Computed values

Formula, Symmetry, Method, Result, experimental value
CsCuO, "I4/mmm, tetragonal", DFT-r2SCAN, "calculated smallest direct band-gap energy Eg,dir 1.31 eV", -
NaAg2GaF6, P21/c, r²SCAN0, "calculated smallest direct band-gap energy Eg,dir 5.37 eV; crystal density 5.49 g/cc; decomposition energy (negative if stable) -16 meV/atom", -
stronalsite (Al4Na2O16Si4Sr), -, DFT-HSE06, "calculated smallest direct band-gap energy Eg,dir 6.63 eV", -
BiMoO4, Pna21, DFT-HSE06, "calculated smallest direct band-gap energy Eg,dir 0.57 eV", -
copper indium ditelluride, "I-42d, tetragonal", DFT-HSE06, "calculated smallest direct band-gap energy Eg,dir 1.03 eV; calculated Eg^SOC 0.78 eV; crystal density 5.88 g/cc; decomposition energy (negative if stable) -65 meV/atom", "band gap = 0.95 eV, band gap = 1.06 eV, density = 6.1 g/cm³ (chalcopyrite)"
Al2InP3, "Cmc2_1, orthorhombic", DFT-HSE06, "calculated smallest direct band-gap energy Eg,dir 2.74 eV; calculated Eg^SOC 2.51 eV; crystal density 3.29 g/cc; decomposition energy (negative if stable) 4 meV/atom", -
BaCu2O2, "I4_1/amd, tetragonal", DFT-HSE06, "calculated smallest direct band-gap energy Eg,dir 2.58 eV", -
InGeSe3, R-3, DFT-HSE06, "calculated smallest direct band-gap energy Eg,dir 1.81 eV", -
kochkarite (Bi4PbTe7), "P-3m1, trigonal", HSE06+D3, "calculated smallest direct band-gap energy Eg,dir 0.68 eV; crystal density 8.27 g/cc; decomposition energy (negative if stable) 1 meV/atom", "band gap = 0.2 eV, density = 7.89 g/cm³ (kochkarite, calculated from X-ray cell)"
tetradymite-type Sb2SeTe2, -, DFT-HSE06, "calculated smallest direct band-gap energy Eg,dir 0.35 eV", "band gap = 0.34 eV (296 K, optical transmission)"
MgS3Zn2, "Cmc2_1, orthorhombic", DFT-HSE06, "calculated smallest direct band-gap energy Eg,dir 3.78 eV; crystal density 3.33 g/cc; decomposition energy (negative if stable) 11 meV/atom", -
strontium magnesium tantalate, "P-3m1, trigonal", DFT-HSE06, "calculated smallest direct band-gap energy Eg,dir 5.12 eV; calculated Eg^SOC 4.80 eV", -
Li3P, P63/mmc, HSE06+D3, "calculated smallest direct band-gap energy Eg,dir 2.79 eV; crystal density 1.63 g/cc; decomposition energy (negative if stable) 14 meV/atom", density = 1.43 g/cm³ (hexagonal)
Cd4O5Zn, "R3m, rhombohedral", DFT-HSE06, "calculated smallest direct band-gap energy Eg,dir 1.10 eV; calculated Eg^SOC 1.09 eV; crystal density 6.41 g/cc; decomposition energy (negative if stable) 60 meV/atom", "Cd0.8Zn0.2O (alloy, Fm-3m): optical gap = 2.52 eV (film, Optical gap)"
CuInMg2S4, "Pmn2_1, orthorhombic", DFT-HSE06, "calculated smallest direct band-gap energy Eg,dir 2.43 eV; calculated Eg^SOC 2.42 eV", -